DFT results

[HSE06@PBE] AlH3 (space group R-3c, No. 167), (10-10)-plane biaxial strain: -2.25%, cell clamped out of plane: calculated E_gap = 3.94 eV; vs experiment: unstrained AlH3 (R-3c): optical gap = 3.72 eV (powder, UV-vis diffuse reflectance absorption edge)
[rSCAN] ScCu2InO4 (space group C2/m, No. 12), ε_biax = +1% in the (010) plane: calculated E_gap = 1.40 eV
[r²SCAN] SiC3O8 (space group C2, No. 5): calculated E_gap = 7.52 eV
[GGA-PBEsol] Mg3PAs (space group Cmme), +1.2% uniaxial strain along [001]: calculated E_gap = 0.39 eV
[LDA] Zn2SSe (space group R3m, No. 160): calculated E_gap = 1.11 eV
[RPBE] HfSiO4 (space group I-4m2, No. 119), ε_biax = +0.75% in the (001) plane: calculated E_gap = 3.89 eV; vs experiment: unstrained HfSiO4 (amorphous): band gap = 6.0 eV
[HSE] ZrSiTe (space group P4/nmm, No. 129), ε_biax = +1% in the (100) plane: calculated E_gap = 0.00 eV
[PW91] bridgmanite (MgSiO3) (space group Pnma, No. 62), +0.75% [100] uniaxial strain: calculated E_gap = 5.75 eV; vs experiment: unstrained MgSiO3 (enstatite, Pbca): band gap = 8.8 eV (300 K, normal-incidence specular reflectance)